Simulation summary

Calculations on Sn2ZnK2Se6 (P4/ncc) with r2SCAN yield a cell parameter a of 8.292 angstrom and a cell length c of 19.700 angstrom. In the lab, Sn2ZnK2Se6 (P4/ncc) shows a = 8.151, c = 19.57 Å (293 K, diffraction).
Calculations on β-GaS with r2SCAN-L yield a cell parameter a of 3.606 angstrom and a cell length c of 16.305 angstrom. Experimentally, it has a = 3.585, c = 15.5 Å (hP8).
Calculations on RbPb2Cl5 (P21/c) with HSE06 yield a cell parameter a of 9.027 angstrom, a length of lattice vector b of 8.194 angstrom, a cell length c of 12.723 angstrom and an interaxial angle β of 90.37 degrees.
With vdW-DF3-opt2, we obtain for GaCl3 (C2/m) a cell parameter a of 11.860 angstrom, a length of lattice vector b of 6.781 angstrom, a cell length c of 6.908 angstrom and an interaxial angle β of 125.39 degrees.
With LDA, we obtain for CoTa2O6 (P42/mnm) a cell parameter a of 4.706 angstrom and a cell length c of 8.881 angstrom. In the lab, it shows a = 4.74, c = 9.18 Å (tetragonal, FeTa2O6 type).
With r2SCAN+D4, we obtain for Ba5(BO3)3F (Pnma) a cell parameter a of 7.600 angstrom, a length of lattice vector b of 14.773 angstrom and a cell length c of 10.286 angstrom. Experimentally, it has a = 7.608, b = 14.83, c = 10.287 Å (orthorhombic, Sr5(BO3)3F type, Pnma setting, X-ray diffraction, on the paper's own axes).
With SCAN, we obtain for AgVO2(IO3)2 (Pccn) a cell parameter a of 10.643 angstrom, a length of lattice vector b of 17.661 angstrom and a cell length c of 14.062 angstrom.
With RPBE, we obtain for Ba2ZrS4 (I4/mmm) a cell parameter a of 5.047 angstrom and a cell length c of 15.980 angstrom. As measured, it has a = 4.854, c = 15.911 Å (single crystal, 100 K, single-crystal X-ray diffraction).
With MS2, we obtain for CsH2PO4 (P21/m) a cell parameter a of 4.973 angstrom, a length of lattice vector b of 6.309 angstrom, a cell length c of 7.973 angstrom and an interaxial angle β of 109.04 degrees. When it is measured, a = 7.907, b = 6.388, c = 4.888 Å (monoclinic, paraelectric room-temperature phase, 300 K, powder X-ray diffraction, on the paper's own axes).
Calculations on rutile ZnF2 (P42/mnm) with LAK yield a cell parameter a of 4.726 angstrom and a cell length c of 3.152 angstrom. Measurements on it find a = 4.703, c = 3.134 Å (296 K).
Calculations on InSb2Se4Br (C2/m) with r2SCAN yield a cell parameter a of 21.308 angstrom, a length of lattice vector b of 4.022 angstrom, a cell length c of 12.336 angstrom and an interaxial angle β of 119.38 degrees. In the lab, it shows a = 20.772, b = 4.002, c = 11.939 Å (293 K, X-ray diffraction, on the paper's own axes).
Calculations on CdTe with BLYP yield a cell parameter a of 6.763 angstrom. In the lab, it shows a = 6.48 Å (zincblende, 300 K).
Calculations on Heusler Ni2NbGa (Fm-3m) with r2SCAN yield a cell parameter a of 5.933 angstrom. Experiment gives Ni2NbGa (Fm-3m) a = 5.958 Å (Cu2MnAl type).
Calculations on BaB6 (Pm-3m) with vdW-DF3-opt2 yield a cell parameter a of 4.249 angstrom. In experiments on it, a = 4.269 Å (simple cubic CsCl structure).
Calculations on hexagonal Laves phase Fe2Ta with HSE06+D3 yield a cell parameter a of 4.881 angstrom and a cell length c of 7.919 angstrom. In the lab, it shows a = 4.81, c = 7.86 Å (C14).
With BEEF-vdW, we obtain for ZrCuRbS3 (Cmcm) a cell parameter a of 3.801 angstrom, a length of lattice vector b of 14.993 angstrom and a cell length c of 9.888 angstrom. As measured, it has a = 3.76 Å (single crystal, 293 K, single-crystal X-ray diffraction, on the paper's own axes).